Computed values

mBJ predicts that C$_{3}$InNSi$_{3}$ (space group Pm, no. 6) has a calculated E$_{g}$ of 2.93 eV.
HSE06 predicts that alpha-Li$_{2}$O (+4.5% uniaxial strain along [001]) has a calculated E$_{g}$ of 6.47 eV. Experiment gives unstrained Li2O (Fm-3m) a band gap of 8.0 eV (single crystal).
HSE06 gives ZrNb2Mo (space group Cmmm) a calculated E$_{g}$ of 0.00 eV.
HSEsol gives Y2ScAg (space group P4mm) a calculated E$_{g}$ of 0.00 eV.
HSE06 predicts that CuRu$_{2}$Ta (space group I-4m2, no. 119) (on the lattice of TaRu2Pt) has a calculated E$_{g}$ of 0.00 eV.
Hartree-Fock gives As$_{2}$CdSn (space group P-4m2, no. 115) (+2.4% biaxial strain in the (001) plane, other dimensions held) a calculated E$_{g}$ of 4.85 eV. In experiments on unstrained As2CdSn (chalcopyrite, I-42d), the band gap is 0.26 eV (0 K).
GW (G₀W₀@r2SCAN) gives F$_{6}$FeRb (space group R-3m, no. 166) a calculated E$_{g}$ of 5.58 eV.
HSE06 gives 2H-Te$_{2}$W (-1% uniaxial strain along [0001]) a calculated E$_{g}$ of 1.23 eV. In the lab, Te2W (6-layer polytype, Pmn21) shows a band gap of 0.03 eV (film, doped, 2 layers, 10 K, ARPES).